First-principles data

| Compound | Space group | Case | Method | Remark | Highest-frequency Γ mode without LO–TO splitting [1/cm] | observed |
|---|---|---|---|---|---|---|
| cubic V4MoHf | No. 216 | - | PBEsol | without LO-TO splitting | 357 | - |
| Na2TlPSe4 | I-42m | at 2 GPa | PET-OMat-S (machine-learned potential) | without LO-TO splitting | 412 | - |
| AgZn2AlSe4 | I-42m | - | r2SCAN | without LO-TO splitting | 361 | - |
| CaAgCuSi2 | I-4m2 | at 4.5 GPa | PBEsol | without LO-TO splitting | 473 | - |
| orthorhombic CdB2O4 | No. 66 | - | HSE06 | without LO-TO splitting | 1261 | - |
| tetragonal VP | No. 109 | - | HSE06 | without LO-TO splitting | 427 | - |
| orthorhombic Hg4CdSe3Te2 | No. 44 | -0.8% (001) biaxial strain | PET-OMat-S (machine-learned potential) | without LO-TO splitting | 159 | - |
| Ti2Mo2Rh | I4/mmm | - | PBEsol | without LO-TO splitting | 310 | - |
| orthorhombic Y3SbSe2 | No. 71 | - | r2SCAN | without LO-TO splitting | 219 | - |
| tetragonal Au6PdHg | No. 139 | - | PBEsol | without LO-TO splitting | 152 | - |
| monoclinic Cd5PbSe6 | No. 12 | in the PbSn5Se6 lattice | PBEsol | doubtful: a control may not isolate what it is meant to, or may not be quite as described; without LO-TO splitting | 157 | - |
| Sn3NO4F3 | R3 | - | SevenNet-l3i5 (machine-learned potential) | without LO-TO splitting | 1268 | - |
| hexagonal AlS | No. 194 | - | LDA | without LO-TO splitting | 500 | - |
| orthorhombic Ir2TaB4 | No. 71 | in the TaCo2B4 lattice | PET-OMat-S (machine-learned potential) | without LO-TO splitting | 906 | - |
| tetragonal BaO2 | I4/mmm | +1.5% uniaxial strain along [001] | r2SCAN+D3(BJ)-ATM | without LO-TO splitting | 900 | unstrained BaO2 (I4/mmm): highest zone-centre phonon 843 cm⁻¹ (powder, Raman) |
| CsRbLi2ZrSe4 | P2 | - | PBEsol | without LO-TO splitting | 407 | - |